In2AlN2Sb [I-4m2] by r2SCAN => ρ_calc 6.111 g/cm³, ⟨d_NN⟩ 2.210 angstrom, unit cell dimension a 3.228 angstrom, c lattice constant 21.20 angstrom, average distance from the N site to its 4 nearest neighbors 2.033 angstrom
VSc [Pm-3m] by MACE-MPA-0 (machine-learned potential) (remark: not the ground state; without LO-TO splitting) => maximum zone-center phonon frequency (no LO-TO splitting) 176 1/cm
ordered Ga0.5Al0.5N [P4/mmm], -1.2% biaxial strain in the (001) plane by PET-OMat-S (machine-learned potential) => strain-induced change in total energy 3.065 meV/atom, average of the two in-plane principal stresses (tension taken as positive) -4.660 GPa
ScInYN3 [P3m1] by PBEsol (remark: without LO-TO splitting) => maximum zone-center phonon frequency (no LO-TO splitting) 587 1/cm
SnSi3 [P3m1] by GFN1-xTB (tight binding) => mean atomic volume 24 A^3/atom
hexagonal close-packed osmium, +1.5% shear strain between [0001] and [1-100] by PBE => electronic DOS in a window of about ±0.2 eV centered on the Fermi energy 0.615 states/eV per atom, ⟨v_F⟩ 7.717 10⁵ m/s, strain-induced change in total energy 2.536 meV/atom, shear stress 3.804 GPa
ordered Sc0.5Ga0.5YN2 [R-3m] by PBEsol on HSE06 bands + SOC => orientation-averaged electron mobility at 300 K 322.2 cm² V⁻¹ s⁻¹, basal-plane component of the electron mobility tensor at 300 K 329.1 cm² V⁻¹ s⁻¹, 300 K electron mobility along the crystallographic c-axis 308.4 cm² V⁻¹ s⁻¹, isotropically averaged hole mobility (T = 300 K) 147.3 cm² V⁻¹ s⁻¹, basal-plane hole mobility at 300 K 74.33 cm² V⁻¹ s⁻¹, out-of-plane (c-axis) hole mobility at 300 K 293.1 cm² V⁻¹ s⁻¹
rock-salt zinc monoxide [Fm-3m], at 12 GPa by PBEsol (remark: without LO-TO splitting) => maximum zone-center phonon frequency (no LO-TO splitting) 293 1/cm; vs expt.: ZnO (P63mc): highest zone-centre phonon 552 cm⁻¹ (the silent B1 mode, at 10 K, by inelastic neutron scattering, on a single crystal)